Formula; Symmetry; Method; Calculated E_gap [eV]; experiment
ordered In0.5Ga0.5N; P-4m2, tetragonal; DFT-LDA; 0.5; In0.5Ga0.5N (alloy, wurtzite, P63mc): band gap = 1.75 eV (film, 295 K, optical absorption)